Compound & Space group & System & Method & Remark & V/N [Å3/atom] & experiment \\
\hline
BiScO$_{3}$ & No. 54 & - & DFT-PBEsol & - & 14.8 & BiScO3 (C2): volume 13.73 Å³/atom (diffraction) \\
Zr$_{3}$Te & No. 82 & - & DFT-HSE06 & - & 22.7 & - \\
Ba$_{2}$IrO$_{4}$ & No. 139 & under biaxial strain of +2% in the (001) plane & DFT-PBEsol & - & 15.4 & - \\
Pb$_{2}$Hg$_{3}$Te$_{5}$ & No. 119 & - & PET-OMat-S+D3(BJ) (machine-learned potential) & - & 39.9 & - \\
CaV$_{2}$In$_{4}$ & No. 139 & - & DFT-r2SCAN & not the ground state & 21.7 & - \\
TaAl2 & P6422 & - & PET-OMat-S (machine-learned potential) & - & 16.8 & - \\
SrEuPd$_{4}$Sn$_{4}$ & No. 99 & - & DFT-PBEsol & - & 22.4 & - \\
Sr2Pt4Si3 & I-4m2 & - & DFT (LDA) & - & 18.6 & - \\
ordered MgCd$_{0.25}$Hg$_{0.75}$LaIn & No. 215 & - & DFT-r2SCAN & - & 26.2 & - \\
UCu$_{2}$Si$_{2}$ & No. 129 & under biaxial strain of +3% in the (100) plane & DFT-PBEsol & - & 15.6 & unstrained UCu2Si2 (I4/mmm): volume 15.75 Å³/atom (diffraction) \\
Rb2ZnSnTe4 & I-42m & - & DFT-HSE06 & - & 36.4 & - \\
MoZr3CN3 & P4/mmm, No. 123 & - & MACE-MPA-0 (machine-learned potential) & - & 11.8 & - \\
Cu2NiSnS4 & Fmm2 & - & DFT-PBEsol & - & 18.4 & - \\
Pb$_{3}$CdSe$_{2}$Te$_{2}$ & No. 166 & - & DFT-PBEsol & - & 29.1 & - \\
RuMn$_{3}$Ag$_{2}$ & No. 6 & - & DFT-PBEsol & - & 14.4 & - \\
famatinite-type Cu$_{3}$SbSe$_{4}$ & - & - & AM05 & - & 22.7 & volume 22.59 Å³/atom (diffraction) \\
MnP-type IrSi & Pnma & - & TM & - & 13.9 & volume 13.99 Å³/atom (diffraction) \\
Sr$_{2}$Cu$_{3}$O$_{5}$ & No. 65 & - & DFT-PBEsol & - & 13.0 & - \\
FeCo$_{2}$Cd & No. 123 & - & DFT-PBEsol & - & 12.7 & - \\
Cu$_{3}$AsS$_{4}$ & No. 121 & at 3 gigapascals & DFT-r2SCAN & - & 17.5 & Cu3AsS4 (Pmn21) at ambient pressure: volume 18.46 Å³/atom (diffraction) \\
HfNiGe & No. 189 & - & DFT-r2SCAN & - & 15.1 & - \\
AgSb$_{2}$Cl$_{12}$ & No. 2 & - & HSE06+D3(BJ) & - & 25.6 & - \\
VSn$_{3}$S$_{6}$Se$_{2}$ & No. 5 & - & SevenNet-l3i5 (machine-learned potential) & - & 24.3 & - \\
TaNbReS$_{6}$ & No. 8 & - & r2SCAN+D3(BJ) & - & 19.2 & - \\